Calculated properties

| crystal | space group | system | theory | remark | result | expt. |
|---|---|---|---|---|---|---|
| tetragonal PbCs₂Cl₂At₂ | I4/mmm, tetragonal | +2% strain applied along the [110] axis | DFT-LDA | - | strain energy per atom 1.291 meV/atom; applied uniaxial stress (σ > 0 for tension) 0.498 GPa | - |
| trigonal SnGeCO₆ | P312, trigonal | - | GW (G₀W₀@PBEsol) | - | calculated bandgap 2.66 eV | - |
| tetragonal SnAl₂Se | I4̄2d, tetragonal | +3% (110) biaxial strain, out-of-plane dimension fixed | evGW0@r2SCAN | - | calculated lowest direct bandgap 1.471 eV | - |
| tetragonal Mg₂CaEuSr₂ | I4/mmm, tetragonal | - | r2SCAN meta-GGA | not the ground state | electronic DOS in a window of about ±0.4 eV centered on the Fermi energy 1.539 states/eV per atom; near-EF spin polarization 39.01 %; maximum spin magnetic moment on a single atom 7.107 μ_B | - |
| orthorhombic YTeBr | Pmmn, orthorhombic | +2% (001) biaxial strain, out-of-plane dimension fixed | HSE06+D3 | without LO-TO splitting | maximum zone-center phonon frequency (no LO-TO splitting) 193 cm-1 | - |
| orthorhombic TaNb₃AsBi₃ | Pmm2, orthorhombic | +1.2% strain applied along the [010] axis | optPBE-vdW | - | cell volume per atom 22.2 Å3/atom | - |
| γ-CsPbI3 | Pnma | +1% biaxial strain in the (001) plane, other dimensions held | MACE-MPA-0 (machine-learned potential) | without LO-TO splitting | maximum zone-center phonon frequency (no LO-TO splitting) 122 cm-1 | - |
| rhombohedral KSbTe₂ | R3̄m, rhombohedral | - | DFT (PBEsol) | - | cell volume per atom 34.5 Å3/atom | - |
| monoclinic ordered MgScMo₀.₅W₀.₅O₄ | C2/m, monoclinic | at 15 GPa | DFT (PBEsol) | not the ground state | magnetization M 0.02 Bohr magnetons per atom | - |
| orthorhombic CdSiPBi | I2₁2₁2₁, orthorhombic | [010] axis strained by +2.4%, remaining dimensions unchanged | r2SCAN meta-GGA | - | lowest zone-center optical phonon frequency (negative if imaginary) 39.34 cm-1 | - |
| tetragonal RuWTa₄ | P4/mmm, tetragonal | - | r2SCAN+SOC | - | electronic DOS in a window of about ±0.4 eV centered on the Fermi energy 0.529 states/eV per atom | - |
| Mo2Pd5Ir | Amm2 | - | DFT (PBEsol) | - | cell volume per atom 14.5 Å3/atom | - |
| zinc-blende boron phosphide | F4̄3m, cubic | - | DFT (PBEsol) | - | formation energy -0.44 eV atom⁻¹ | formation enthalpy = -29 kcal/mol, or -0.629 eV/atom (cubic, 295 K, from violet phosphorus) |
| rhombohedral ordered In₀.₇₅Ga₀.₂₅Se | R3m, rhombohedral | biaxially strained by +1.5% in the (0001) plane | r2SCAN+D3(BJ) | - | relative change in the (0001) interplanar spacing -1.109 % | - |
| Zr6ZnP2 | P-62m | - | rMS-RPBEl | - | electronic DOS in a window of about ±0.2 eV centered on the Fermi energy 0.806 states/eV per atom | - |
| triclinic Al₂BeTe₃Se | P1, triclinic | [100] axis strained by +3%, remaining dimensions unchanged | r2SCAN meta-GGA | - | static εr 9.0 | - |
| cubic IrScMgGe | F4̄3m, cubic | - | DFT (PBEsol) | - | lowest zone-center optical phonon frequency (negative if imaginary) 122.7 cm-1; mean κ_lat (T = 300 K) 3.243 W/mK; κl,avg (300 K, no isotope scattering) 3.272 W/mK | - |
| monoclinic ordered In₀.₅Al₀.₅GaO₃ | Cm, monoclinic | - | HSE06 hybrid DFT | - | cell volume per atom 11.0 Å3/atom | - |
| Cu3Au-type Ir₃Sc | - | - | r2SCAN meta-GGA | - | cell volume per atom 15.1 Å3/atom | - |
| monoclinic SnZrHfS₆ | Cm, monoclinic | - | HSE06+D3(BJ) | - | conduction-band effective mass 0.53 m0 | - |
| BaCaF4 | Cmc21 | - | DFT (PBEsol) | - | K0 47 GPa | - |
| trigonal Bi₂BaO₆ | P3̄1m, trigonal | - | r2SCAN meta-GGA | - | formation energy -1.53 eV atom⁻¹ | - |
| rhombohedral ordered CdSe₀.₆Te₀.₄ | R3m, rhombohedral | - | DFT (PBEsol) | - | cell volume per atom 30.5 Å3/atom | - |
| wurtzite indium(III) phosphide | P6₃mc, hexagonal | -0.75% strain applied along the [11̄00] axis | PET-MAD-S 1.6 (machine-learned potential) | without LO-TO splitting | maximum zone-center phonon frequency (no LO-TO splitting) 324 cm-1 | InP (F-43m): highest zone-centre phonon = 304 cm⁻¹ (at room temperature, by Raman scattering, on a single crystal) |